DFT results

MgLa2BiO6 in R-3, at 4 GPa | DFT (PBEsol) | unit-cell edge length a: 5.851 angstrom | lattice parameter c: 13.68 angstrom | crystallographic density D_x: 7.458 g/cm^3 | mean nearest-neighbor separation: 2.120 angstrom | shortest La–X distance (X in the first shell): 2.330 angstrom | largest La–ligand distance in the first coordination shell: 2.330 angstrom
DyFe4Bi12 in Immm | DFT (PBE) | unit-cell edge length a: 9.655 angstrom | length of lattice vector b: 9.662 angstrom | lattice parameter c: 9.684 angstrom
Ti2Sn3S10 in C2/m, +2.25% uniaxial strain along [010] | PBE+D3(BJ) | unit-cell edge length a: 21.37 angstrom | length of lattice vector b: 3.638 angstrom | lattice parameter c: 8.519 angstrom | crystallographic density D_x: 4.033 g/cm^3 | mean nearest-neighbor separation: 2.479 angstrom | shortest S–X distance (X in the first shell): 2.317 angstrom
ordered In0.75Ga0.25N in Pm, +2% biaxial strain in the (001) plane | DFT (PBE) | unit-cell edge length a: 5.775 angstrom | length of lattice vector b: 3.555 angstrom | lattice parameter c: 5.975 angstrom | crystallographic density D_x: 6.365 g/cm^3 | mean nearest-neighbor separation: 2.092 angstrom | shortest Ga–X distance (X in the first shell): 1.989 angstrom
CuBr2 in C2/m, at 3 GPa | rVV10 | unit-cell edge length a: 6.886 angstrom | length of lattice vector b: 3.543 angstrom | lattice parameter c: 5.665 angstrom | crystallographic density D_x: 5.431 g/cm^3 | mean nearest-neighbor separation: 2.444 angstrom | ⟨d_NN⟩ (Cu site, 4-fold coordination): 2.444 angstrom [expt.: CuBr2 (monoclinic layered, quasi-1D chains, C2/m): a = 7.2, b = 3.5, c = 7 Å (298 K, powder XRD, on the paper's own axes); CuBr2 (monoclinic, C2/m) at ambient pressure: density = 4.77 g/cm³]
ordered In0.2Sc0.8N in I4/m | DFT (PBEsol) | unit-cell edge length a: 7.130 angstrom | lattice parameter c: 4.496 angstrom | crystallographic density D_x: 5.299 g/cm^3 | mean nearest-neighbor separation: 2.188 angstrom
YScAlN3 in P3m1, +1.6% uniaxial strain along [1-100] | DFT (PBE) | unit-cell edge length a: 3.243 angstrom | lattice parameter c: 7.760 angstrom | crystallographic density D_x: 4.822 g/cm^3 | mean nearest-neighbor separation: 2.219 angstrom | shortest Y–X distance (X in the first shell): 2.359 angstrom | largest Y–ligand distance in the first coordination shell: 2.381 angstrom
YGa2AlN4 in Pm, -0.8% biaxial strain in the (001) plane | DFT-LDA | unit-cell edge length a: 5.171 angstrom | length of lattice vector b: 3.251 angstrom | lattice parameter c: 5.804 angstrom | crystallographic density D_x: 5.298 g/cm^3 | mean nearest-neighbor separation: 1.923 angstrom | shortest Y–X distance (X in the first shell): 2.115 angstrom
MoWO6 in P4mm | DFT (PBE) | unit-cell edge length a: 5.331 angstrom | lattice parameter c: 4.066 angstrom | crystallographic density D_x: 5.400 g/cm^3 | mean nearest-neighbor separation: 1.821 angstrom | shortest W–X distance (X in the first shell): 1.761 angstrom | largest W–ligand distance in the first coordination shell: 1.913 angstrom
ordered W0.5Mo0.5Te2, 2D sheet | DFT (PBEsol) | unit-cell edge length a: 3.494 angstrom | length of lattice vector b: 6.052 angstrom | mean nearest-neighbor separation: 2.706 angstrom | geometric thickness (center to center of the outermost atoms): 3.613 angstrom
In2GaAlO6 in R3, +0.8% biaxial strain in the (0001) plane | DFT (PBE) | unit-cell edge length a: 5.301 angstrom | lattice parameter c: 13.70 angstrom | crystallographic density D_x: 6.310 g/cm^3 | mean nearest-neighbor separation: 1.983 angstrom | shortest Ga–X distance (X in the first shell): 1.973 angstrom | largest Ga–ligand distance in the first coordination shell: 2.146 angstrom
ordered Ge0.5Si2.5N4 in Pm, +0.75% biaxial strain in the (001) plane | DFT (PBE) | unit-cell edge length a: 7.781 angstrom | length of lattice vector b: 2.979 angstrom | lattice parameter c: 7.729 angstrom | crystallographic density D_x: 3.483 g/cm^3 | mean nearest-neighbor separation: 1.754 angstrom | shortest N–X distance (X in the first shell): 1.726 angstrom
La5Pb3 in P63/mcm | r2SCAN meta-GGA | unit-cell edge length a: 9.584 angstrom | lattice parameter c: 7.135 angstrom | crystallographic density D_x: 7.700 g/cm^3 | mean nearest-neighbor separation: 3.329 angstrom
Na3ScCl6 in P21/c | DFT (PBE) | unit-cell edge length a: 6.785 angstrom | length of lattice vector b: 7.206 angstrom | lattice parameter c: 12.13 angstrom | crystallographic density D_x: 2.203 g/cm^3 | mean nearest-neighbor separation: 2.600 angstrom | angle β between the conventional lattice vectors a and c: 123.9 °
LaNi9In2 in P4/mbm | DFT (PBE) | unit-cell edge length a: 8.307 angstrom | lattice parameter c: 4.874 angstrom [expt.: a = 8.339, c = 4.877 Å (YNi9In2 type)]
ordered Hf0.5Ti0.5Se2 in Cmmm | r2SCAN meta-GGA | unit-cell edge length a: 8.834 angstrom | length of lattice vector b: 8.921 angstrom | lattice parameter c: 3.707 angstrom | crystallographic density D_x: 6.164 g/cm^3 | mean nearest-neighbor separation: 2.557 angstrom | shortest Hf–X distance (X in the first shell): 2.598 angstrom
Mg2Ni3Ga in R-3m, +3% uniaxial strain along [1-100] | DFT (PBEsol) | unit-cell edge length a: 5.062 angstrom | lattice parameter c: 11.30 angstrom | crystallographic density D_x: 5.964 g/cm^3 | mean nearest-neighbor separation: 2.503 angstrom | shortest Ni–X distance (X in the first shell): 2.372 angstrom | largest Ni–ligand distance in the first coordination shell: 2.909 angstrom
layered lithium niobite, -0.5% biaxial strain in the (0001) plane | DFT (PBE) | unit-cell edge length a: 2.905 angstrom | lattice parameter c: 10.54 angstrom | crystallographic density D_x: 5.687 g/cm^3 | mean nearest-neighbor separation: 2.128 angstrom | shortest Li–X distance (X in the first shell): 2.123 angstrom | largest Li–ligand distance in the first coordination shell: 2.123 angstrom [expt.: unstrained LiNbO2 (P63/mmc): a = 2.9, c = 10.46 Å (experimental value quoted from earlier work)]
ordered Sn0.5Ge0.5Se, 2D sheet | rev-vdW-DF2 | unit-cell edge length a: 4.055 angstrom | length of lattice vector b: 4.433 angstrom | mean nearest-neighbor separation: 2.630 angstrom | geometric thickness (center to center of the outermost atoms): 8.434 angstrom | shortest Sn–X distance (X in the first shell): 2.756 angstrom | largest Sn–ligand distance in the first coordination shell: 2.808 angstrom
AgGaSeTe in Cm, -2.4% uniaxial strain along [001] | r2SCAN meta-GGA | unit-cell edge length a: 11.84 angstrom | length of lattice vector b: 3.986 angstrom | lattice parameter c: 4.109 angstrom | crystallographic density D_x: 6.879 g/cm^3 | mean nearest-neighbor separation: 2.635 angstrom | shortest Te–X distance (X in the first shell): 2.782 angstrom
Li7Mn4CoO12 in C2 | DFT (PBEsol) (remark: not the ground state) | unit-cell edge length a: 5.021 angstrom | length of lattice vector b: 8.422 angstrom | lattice parameter c: 9.575 angstrom | crystallographic density D_x: 4.303 g/cm^3 | mean nearest-neighbor separation: 1.942 angstrom | angle β between the conventional lattice vectors a and c: 98.24 °
Eu3Rh8C6 in Fmmm | PBE+U | unit-cell edge length a: 5.436 angstrom | length of lattice vector b: 10.22 angstrom | lattice parameter c: 16.70 angstrom
Y2TaNbO8 in C222, at 3 GPa | DFT (PBE) | unit-cell edge length a: 5.662 angstrom | length of lattice vector b: 11.00 angstrom | lattice parameter c: 5.661 angstrom | crystallographic density D_x: 5.461 g/cm^3 | mean nearest-neighbor separation: 2.016 angstrom | shortest O–X distance (X in the first shell): 1.964 angstrom
ordered In0.5Ga0.5Sb in Cm, Cm order with 39% unlike pairs | DFT-LDA | unit-cell edge length a: 14.66 angstrom | length of lattice vector b: 4.423 angstrom | lattice parameter c: 12.55 angstrom | crystallographic density D_x: 5.794 g/cm^3 | mean nearest-neighbor separation: 2.681 angstrom | angle β between the conventional lattice vectors a and c: 115.2 °